## C17H11N3 in #2
r2SCAN+rVV10 results
energy offset between the first and second valence bands: 0.01 eV

## Sr2NiIrZn6 in R-3m
DFT (r2SCAN) results
λ at the reflectance dip: 440 nm
reflectivity at the dip wavelength: 41 %

## Sr5PoSe4 in #87
r2SCAN+rVV10 shifted to the HSE06 gap results
refractive index in the long-wavelength limit: 2.24
ε_inf: 5.03
refractive index at 589 nm: 2.37
double refraction at long wavelengths: 0.000
double refraction for 589 nm light: 0.001
V-number: 12

## MgZn2O3 in #164
hybrid DFT (HSE06) results
calculated band-gap energy: 3.76 eV
measured: MgZn2O3 (alloy, P63mc): band gap 3.99 eV (film, optical transmission)

## TiTaSe4 in #12
r2SCAN+rVV10 results
closest Ti–Se contact distance: 2.56 Å
closest Ta–Se contact distance: 2.57 Å

## Ta2WTe2Se4 in #156
hybrid DFT (HSE06) results
largest unsigned sphere-projected magnetic moment among tantalum sites: 0.47 μB

## HfNb2B6 in #191
DFT (r2SCAN) results
NN B–B separation: 1.79 Å
closest Nb–B contact distance: 2.46 Å
closest Hf–B contact distance: 2.47 Å

## CuSbTe in #62
r2SCAN+rVV10 results
density of states at the Fermi level with spin-orbit coupling: 0.04 per eV per atom

## NaAuSe2 in P21/c
r2SCAN shifted to the HSE06 gap results
calculated absorption threshold measured from the band-gap energy: 0.17 eV
photon energy at which the direct absorption coefficient reaches 10 μm⁻¹: 1.96 eV
α_direct at λ = 589 nm: 17 per μm
η_max of an ideal 0.5 μm thick solar cell (direct transitions only): 24.4 %

## Cu3AuZn2 in #15
DFT (r2SCAN) results
volume-normalized absorption cross section of a small nanosphere in water (400–700 nm): 25 μm²/μm³
volume-normalized absorption cross section of a small nanosphere in water (700–1350 nm): 1.6 μm²/μm³

## C11H9CeN2O7 in P-1
r2SCAN+rVV10 results
mean N Bader volume: 14.1 Å3
mean H Bader volume: 4.8 Å3
mean Ce Bader volume: 17.0 Å3
mean C Bader volume: 8.3 Å3
mean O Bader volume: 15.7 Å3

## La4YMg5 in P4/mmm
DFT (r2SCAN) results
cell volume per atom: 30.7 Å³/atom